Simulation summary

RuTeSe (P2$_{1}$3, no. 198) was studied in GGA-PBEsol, where its average volume per atom equals 19.4 Å³ per atom.
Within rev-vdW-DF2, SnSb2Te4 (R-3m) is found to have an average volume per atom of 32.6 Å³ per atom. In experiments on SnSb2Te4 (R-3m), the volume is 31.94 Å³/atom (diffraction).
ordered Sc$_{0.6}$Al$_{0.4}$N (C2/m, no. 12) was studied in MACE-MPA-0 (machine-learned potential), where its average volume per atom equals 10.3 Å³ per atom.
Zn$_{2}$ScInAl$_{2}$O$_{8}$ (C2/m, no. 12) was studied in MACE-MPA-0+D3(BJ) (machine-learned potential), where its average volume per atom equals 11.1 Å³ per atom.
ordered Ge$_{0.5}$Sn$_{2.5}$N$_{4}$ (Pm, no. 6) was studied in PET-OMAD-S (machine-learned potential), where its average volume per atom equals 15.5 Å³ per atom.
HfAl$_{4}$NbC$_{6}$ (C2/m, no. 12) was studied in GGA-PBE, where its average volume per atom equals 10.6 Å³ per atom.
Within r2SCAN+D3(BJ), Zn$_{3}$SiSe (P3m1, no. 156) is found to have an average volume per atom of 19.5 Å³ per atom.
ordered Ba$_{0.5}$Ca$_{0.5}$TiO$_{3}$ (P4/mmm, no. 123) was studied in MACE-MPA-0 (machine-learned potential), where its average volume per atom equals 12.4 Å³ per atom.